We ran WC on LuNi2B2C in I4/mmm, tetragonal and found that its mean density of states in a window of roughly ±0.2 eV centred on E_F is 0.487 states/eV per atom. When Ga3AlN4 in P-43m (+2% biaxial strain in the (001) plane) is calculated with PBE0@PBE, the theoretical electronic band gap is 4.05 eV. Experiment gives Al0.25Ga0.75N (alloy, amorphous) an optical gap of 4.1 eV (film, from transmission cutoff near 300 nm, UV-visible transmission). When GaAl7N8 in Pm, monoclinic is calculated with HSE06@PBE, the theoretical electronic band gap is 5.20 eV. When La5YO9 in R3 (+3.6% biaxial strain in the (0001) plane, other dimensions held) is calculated with DFT-PBEsol, the electron effective mass m* is 1.14 mₑ. When Ba3MnNbO7 in Aea2, orthorhombic is calculated with PBE+U, the largest atomic spin magnetic moment is 3.930 Bohr magnetons. When Pb2SbVO6 in Pmm2, orthorhombic (uniaxial strain ε = -0.5% along [010]) is calculated with DFT-PBEsol, the magnetization M is 0.12 μB per atom. When AgGaSeTe in P4mm is calculated with optB86b-vdW (remark: doubtful), the mean density of states in a window of roughly ±0.2 eV centred on E_F is 0.545 states/eV per atom. When wurtzite MgO in P63mc (+1% biaxial strain in the (10-10) plane) is calculated with PET-OMAD-S (machine-learned potential), the lowest zone-centre optic mode frequency (negative when imaginary) is 178.2 cm^-1. When BN in P-6m2, hexagonal is calculated with DFT (LDA), the lowest zone-centre optic mode frequency (negative when imaginary) is 61.72 cm^-1. When Ge2SSe3 in C2, monoclinic (-1.2% equibiaxial strain in (001)) is calculated with DFT (r2SCAN), the d_max from Se to its first coordination shell is 2.370 Å and the strain component in the direction normal to (001) is 1.227 %. When SrMn3V4O12 in Im-3, cubic is calculated with MACE-MPA-0 (machine-learned potential), the lowest zone-centre optic mode frequency (negative when imaginary) is -269.1 cm^-1. We ran DFT (LDA) on Sn2S3Se in Pmc21, orthorhombic (uniaxial strain ε = +1.2% along [010]) and found that its electron effective mass m* is 0.30 mₑ. When PbCd5Se6 in P3m1, trigonal (-1.2% equibiaxial strain in (0001)) is calculated with HSE06@PBE, the theoretical direct gap E_g,dir is 1.466 eV. When CsCu2Br3 in Cmcm, orthorhombic (-3.6% (001) biaxial strain, out-of-plane dimension fixed) is calculated with DFT-PBE, the relative permittivity ε_r (electronic contribution, averaged over directions) is 3.716 and the directionally averaged long-wavelength refractive index is 1.928. We ran DFT-PBEsol on a two-dimensional crystal of PtSe2 (ΔL/L_0 = +1% along the in-plane direction orthogonal to a shortest lattice vector, other dimensions clamped) and found that its lowest zone-centre optic mode frequency (negative when imaginary) is 176.8 cm^-1. When Ga2AlBAs4 in Pm, monoclinic is calculated with DFT-PBEsol, the theoretical direct gap E_g,dir is 0.181 eV. We ran DFT-PBE on ferroelectric orthorhombic HfO2 (uniaxial strain ε = -1% along [100]) and found that its electron effective mass m* is 2.30 mₑ. We ran vdW-DF2 on TiTaC2 in R-3m, rhombohedral (constrained to the ZrTaC2 lattice) and found that its mean density of states in a window of roughly ±0.2 eV centred on E_F is 0.380 states/eV per atom. We ran DFT (LDA) on Sc5YN6 in C2/m, monoclinic and found that its mean density of states in a window of roughly ±0.4 eV centred on E_F is 0.046 states/eV per atom. When IrAgCd4In2 in R3m, rhombohedral is calculated with DFT-PBEsol, the average volume per atom is 19.0 Å³/atom. We ran optB88-vdW on Nb2S3Te in Imm2, orthorhombic and found that its mean density of states in a window of roughly ±0.4 eV centred on E_F is 0.691 states/eV per atom. We ran Tersoff (force field) on 27R-SiC in R3m, rhombohedral (uniaxial strain ε = -1.5% along [1-100]) and found that its strain energy per atom is 3.304 meV per atom and its stress along the uniaxial loading direction (positive for tension) is -6.814 GPa. We ran PET-OMat-S (machine-learned potential) on Sr2AgAuP2 in P-6m2, hexagonal and found that its lowest zone-centre optic mode frequency (negative when imaginary) is 61.58 cm^-1. We ran GW (G0W0 from PBE) on GaS in R-3m and found that its theoretical direct gap E_g,dir is 2.496 eV. In experiments on GaS (3-layer polytype, R-3m), the band gap is 2.55 eV (film, room-temperature photoluminescence).